First-principles data

Crystal	Space group	Case	Functional	Remark	Volume [Å³/atom]	experimental value
tetragonal BeCdSe$_{2}$ (beryllium cadmium selenide)	P-4m2	-0.5% equibiaxial strain in (001)	WC	-	22	-
rhombohedral ordered Cd$_{0.25}$Zn$_{0.75}$S	R3m	6 GPa	Stillinger-Weber (force field)	-	20	-
orthorhombic CaMgAgAuGa	C222$_{1}$	-	r²SCAN+SOC	-	21	-
2H-vanadium(IV) sulfide	P6$_{3}$/mmc	-	r²SCAN+D3(BJ)	-	17	-
rock-salt InN	Fm-3m	-0.8% biaxial strain in the (110) plane	SOGGA	-	12	unstrained InN (P63mc): volume = 15.39 Å³/atom (diffraction)
trigonal Ta$_{2}$WSiC$_{4}$	P3m1	-	PBEsol	-	13	-
tetragonal In$_{2}$Al$_{3}$PAs$_{4}$	I-4m2	2 GPa	PBEsol+D3(BJ)	-	23	-
orthorhombic LaZnGe (lanthanum zinc germanide)	Imma	-	PBEsol	-	22	-
monoclinic AgSbS	C2/m	6 GPa	revTPSS	-	21	-
monoclinic gallium(II) selenide (GaSe)	C2/m	-	vdW-DF2	-	28	GaSe (P63/mmc): volume = 24.13 Å³/atom (diffraction)
triclinic YScS$_{4}$ (yttrium scandium sulfide)	P-1	-	BEEF-vdW	-	22	-
trigonal InAl$_{3}$Sb$_{2}$P$_{2}$	P3m1	-	PBEsol	-	26	-
monoclinic In$_{3}$AlSb$_{3}$As	Cm	uniaxial strain ε = -1% along [100]	PBEsol	-	31	-
tetragonal PtPd$_{2}$ intermetallic	I4/mmm	-	EAM (force field)	-	15	-
tetragonal Sc$_{2}$HfCu intermetallic	P4/mmm	uniaxial strain ε = +1% along [001]	MACE-MPA-0 (machine-learned potential)	-	20	-
BSe	P-3m1	-	r²SCAN+rVV10	-	16	-
Cd3Zn2Se3STe	Cm	+1% uniaxial strain along [010]	r2SCAN	-	27	-
orthorhombic BaCoIrAs$_{2}$ (barium cobalt iridium arsenide)	F222	-	HSE06	-	20	-
monoclinic PbGeSi$_{6}$	Cm	-	SG4	-	22	-
monoclinic Sn$_{4}$Te$_{3}$S$_{2}$Se$_{3}$	Cm	-	BEEF-vdW	doubtful: it relaxed to a cell whose proportions differ from the given one's by over 8%	31	-
orthorhombic ordered Ge$_{0.5}$Si$_{0.5}$O$_{2}$	Cmmm	-	PBEsol	-	9	-
tetragonal TiPd$_{2}$Sn intermetallic	I4/mmm	-	PET-MAD-S 1.6 (machine-learned potential)	-	17	-
orthorhombic Cd$_{2}$InPN$_{4}$	Pmn2$_{1}$	-	PET-OMat-S (machine-learned potential)	-	14	-
orthorhombic Si$_{7}$C	Pmm2	uniaxial strain ε = -1.6% along [100]	vdW-DF2	-	18	-
rhombohedral Cd$_{2}$Sc$_{2}$O$_{5}$ (cadmium scandium oxide)	R3m	-	PBEsol	-	14	-
monoclinic LuH$_{2}$Se$_{2}$Cl	P2$_{1}$/m	-	LDA	doubtful: it relaxed to a cell whose proportions differ from the given one's by over 8%	18	-
HfRuRhGa	F-43m	+3% biaxial strain in the (001) plane	PBEsol	-	15	-
Ga4AlAsBi4	R3m	-	PET-OMAD-S (machine-learned potential)	-	30	-
Hf2CuPd	Fm-3m	-	r2SCAN	-	17	-
tetragonal V$_{2}$SiSb$_{3}$	P-4m2	-	SevenNet-l3i5 (machine-learned potential)	-	19	-
orthorhombic LaYCo intermetallic	Immm	-	r²SCAN+rVV10	-	25	-
orthorhombic Pb$_{4}$SeS$_{2}$Te	Cmmm	-	revM06	-	30	-